Simulation summary

- La3AlO [Pm-3m]: r2SCAN-L density of states N(E) averaged over approximately E_F ± 0.2 eV 0.596 states/eV per atom
- Al3Zr [P4/mmm], on the lattice of Mg3Zr: hybrid DFT (HSE06) density of states N(E) averaged over approximately E_F ± 0.2 eV 0.636 states/eV per atom, mean magnitude of the group velocity on the Fermi surface 5.226 10⁵ m/s
- Ta2AlC [R3m]: DFT-LDA density of states N(E) averaged over approximately E_F ± 0.2 eV 0.337 states/eV per atom, mean magnitude of the group velocity on the Fermi surface 5.613 10⁵ m/s
- D022-Mn3Ga [I4/mmm], +1% uniaxial strain along [001]: DFT (r2SCAN) density of states N(E) averaged over approximately E_F ± 0.2 eV 0.529 states/eV per atom, mean magnitude of the group velocity on the Fermi surface 3.360 10⁵ m/s, spin polarization ratio near the Fermi energy -67.25 %, maximum local spin moment 3.798 Bohr magnetons, elastic strain energy 0.459 meV/atom, uniaxial stress (+ tensile, − compressive) 1.216 GPa; vs experimental value: unstrained Mn3Ga (I4/mmm): ordered moment = 3 μB (powder, for Mn, neutron diffraction)
- TlAu2Sb [Pm]: DFT (r2SCAN) density of states N(E) averaged over approximately E_F ± 0.2 eV 0.350 states/eV per atom
- Ta3W5 [Cmmm]: AM05 density of states N(E) averaged over approximately E_F ± 0.2 eV 0.461 states/eV per atom
- LaRh2B2N [I4/mmm]: DFT (PBEsol) density of states N(E) averaged over approximately E_F ± 0.2 eV 0.169 states/eV per atom, G_VRH 88.45 GPa, Young's modulus E in the Hill approximation 233.6 GPa, single-crystal elastic constant C11 310.3 GPa, single-crystal elastic constant C12 171.4 GPa, single-crystal elastic constant C13 160.4 GPa
- TaNbV2C3 [R3m]: hybrid DFT (HSE06) density of states N(E) averaged over approximately E_F ± 0.2 eV 0.259 states/eV per atom
- TaMo [Fd-3m]: SCAN density of states N(E) averaged over approximately E_F ± 0.2 eV 0.696 states/eV per atom, mean magnitude of the group velocity on the Fermi surface 6.944 10⁵ m/s
- CuZn2Ga [Pmm2]: DFT (r2SCAN) density of states N(E) averaged over approximately E_F ± 0.2 eV 0.216 states/eV per atom, mean magnitude of the group velocity on the Fermi surface 10.19 10⁵ m/s, directionally averaged bare plasma frequency 7.402 eV, direction-averaged resistivity scaling figure of merit (ρ_0λ) 11.22 10⁻¹⁶ Ω m²
- Sr2LuWO6 [C2/m]: hybrid DFT (HSE06) density of states N(E) averaged over approximately E_F ± 0.2 eV 0.300 states/eV per atom, G_VRH 52.50 GPa, Young's modulus E in the Hill approximation 141.7 GPa, VRH Poisson's ratio 0.350, longitudinal sound velocity v_l (polycrystalline) 5.431 km/s, S-wave velocity of the polycrystalline material 2.611 km/s
- Ba3Ca [Fm-3m], on the lattice of Ba3Sr: DFT (r2SCAN) density of states N(E) averaged over approximately E_F ± 0.2 eV 1.619 states/eV per atom, directionally averaged bare plasma frequency 1.554 eV, direction-averaged resistivity scaling figure of merit (ρ_0λ) 49.32 10⁻¹⁶ Ω m²
- Mn2SnSe4 [Cmmm], on the lattice of Mn2SnS4: DFT (PBEsol) density of states N(E) averaged over approximately E_F ± 0.2 eV 0.316 states/eV per atom, maximum local spin moment 3.798 Bohr magnetons
- In2Sc2Zr [I4/mmm]: hybrid DFT (HSE06) density of states N(E) averaged over approximately E_F ± 0.2 eV 0.908 states/eV per atom
- Ta2Nb2AsSb3 [Pmm2]: HSEsol density of states N(E) averaged over approximately E_F ± 0.2 eV 0.162 states/eV per atom
- AlSc2In [Cmcm]: DFT (PBEsol) (remark: doubtful: this method may have relaxed the cell to another structure than the given one) density of states N(E) averaged over approximately E_F ± 0.2 eV 0.528 states/eV per atom